Simulation summary

La2YAlO6 in P4/mmm / r2SCAN / average volume per atom: 13 A^3/atom
MnAl2Te4 in Fmm2, #42, -2.4% biaxial strain in the (001) plane / PBE / largest local spin magnetic moment μ_spin: 4.567 μB
Sr2SnGeF8 in P4mm, #99 / r²SCAN+rVV10 / conduction-band effective mass: 0.71 m₀
BaSrTi2O6 in Pmm2, #25, +0.75% uniaxial strain along [100] / CHGNet 0.3.0 (machine-learned potential) / average volume per atom: 13 A^3/atom
Ti3N2O3 in Cmc21, #36, +2.4% biaxial strain in the (001) plane / SCAN / calculated E_g (direct): 2.141 eV
wurtzite CdTe in P63mc, -3% biaxial strain in the (0001) plane / PBEsol / average volume per atom: 33 A^3/atom; vs experimental value: unstrained CdTe (F-43m): volume 34.01 Å³/atom (diffraction)
LiBiSn2O6 in R3, #146, at 8 GPa / PET-MAD-S 1.6+D3(BJ) (machine-learned potential) / average volume per atom: 12 A^3/atom
NbP in P63/mmc, #194, started as NiAs type / r2SCAN / average DOS within approximately ±0.2 eV of the Fermi level: 0.411 states/eV per atom